Simulation summary

1. Mg3Ga3N5 (space group R3m): DFT-HSE06 theoretical band gap 2.30 eV
2. bismuth pyrotitanate (space group Cc): DFT-r2SCAN magnetization M 0.00 μ_B/atom
3. Ba5Ru2O9I2 (space group P6_3/mmc): DFT-HSE06 theoretical band gap 2.82 eV
4. KNb12C8Se8 (space group P6_3/mmc), (0001) surface plane: DFT-r2SCAN electron work function 2.32 eV
5. BaSnAs2 (space group I-42d), (102) surface plane: r2SCAN+rVV10 (remark: perhaps lowered by a distortion) surface energy per unit area 0.64 J m-2
6. FeMoN2 (space group P6_3mc): DFT-r2SCAN mean atomic volume 9.7 Å3/atom
7. Ta5CN4 (space group Amm2), (031) surface: DFT-r2SCAN surface energy per unit area 2.97 J m-2
8. Ag4Hg4V3O12(AsO4) (space group Pm): DFT-r2SCAN mass density 7.17 g/cm^3, energy relative to competing phases 21 meV atom⁻¹, cohesive energy Ec 3.99 eV per atom
9. CsUVO6 (space group P2_1/c): DFT-r2SCAN mean atomic volume 17.6 Å3/atom [expt.: volume = 17.31 Å³/atom (diffraction)]
10. Y2Sc2O4(OH)2Se (space group R-3m): G0W0 from r2SCAN (with r2SCAN's spin-orbit coupling added) theoretical G0W0+SOC direct band gap 3.13 eV, theoretical G₀W₀+SOC gap difference Eg(direct) − Eg(fundamental) 0.00 eV
11. BaSc2TeSe2S (space group Cmcm): DFT-r2SCAN magnetization M 0.00 μ_B/atom
12. Na8OS3 (space group I4/mmm): SCAN ΔEf -1.27 eV per atom
13. GaTi36O18 (space group P3m1): DFT-r2SCAN (remark: the magnetic order is undecided) largest atomic magnetic moment 0.12 μB, magnetisation μ0M 0.00 T, magnitude of the spin polarization at the Fermi level 2 %, energy of the lowest non-ferromagnetic order relative to the ferromagnetic state 0.0 meV per magnetic atom
14. PbVO4 (space group C2/c): r2SCAN+U bulk elastic modulus 57 GPa
15. K3TaF8 (space group P63mc): DFT-r2SCAN ΔEf -3.40 eV per atom
16. BaLa11Sb4Te8 (space group P4/mmm): r2SCAN+rVV10 bulk elastic modulus 56 GPa
17. TlGaO2 (space group R32): DD-RSH-CAM with spin-orbit coupling theoretical lowest direct band-to-band transition energy minus band gap in DD-RSH-CAM 0.21 eV
18. RbSc4S6 (space group C2/m): DFT-r2SCAN ΔEf -2.15 eV per atom
19. Sn2TeI2 (space group R-3m): DFT-HSE06 theoretical minimum direct energy gap 1.26 eV
20. Ni2Cu5Sn6Sb2 (space group P-3m1): DFT-r2SCAN magnetization M 0.00 μ_B/atom
21. MgTi6TaN8 (space group Fm-3m): revTPSS theoretical band gap 0.00 eV
22. Nb2AuN (space group Cmcm): DFT-r2SCAN theoretical band gap 0.00 eV
23. Cd2SnSiAs4 (space group I-4): r2SCAN+rVV10 ΔEf -0.18 eV per atom
24. V5O12 (space group P-1): DFT-r2SCAN bulk elastic modulus 45 GPa